First-principles data

InAl6Sb7 (R3), on the lattice of InGa6Sb7 by HSE06 -> calculated smallest direct gap 2.061 eV, hole mass (harmonic mean over directions) 0.188 m_e
ScGe$_{2}$SbTe$_{5}$ (P3m1, #156) by HSE06 -> calculated smallest direct gap 0.699 eV
ordered CdS$_{0.25}$Te$_{0.75}$ (P3m1, #156) by vdW-DF-cx -> calculated smallest direct gap 0.312 eV
Ag$_{2}$SiSe$_{3}$ (Cc, #9) by B1WC -> calculated smallest direct gap 2.128 eV
ordered Cd$_{0.5}$Zn$_{0.5}$S$_{0.5}$Se$_{0.5}$ (P6$_{3}$mc, #186), (10$\bar{1}$0) biaxial strain, ε = +1% by PBEsol -> calculated smallest direct gap 1.005 eV; vs experiment: Cd0.5Zn0.5S0.5Se0.5 (wurtzite, P63mc): band gap = 2.45 eV (film, 300 K, optical transmission)
InScN2 (P-3m1), on the lattice of GaScN2 by HSE06 -> calculated smallest direct gap 3.082 eV, hole mass (harmonic mean over directions) 0.808 m_e
C$_{4}$H$_{5}$N$_{3}$O$_{5}$ (P$\bar{1}$, #2), (001) biaxial strain, ε = -0.75% by HSE06+D3 -> calculated smallest direct gap 3.781 eV
TlNaZn$_{3}$O$_{4}$ (Cm, #8) by HSE06 -> calculated smallest direct gap 3.212 eV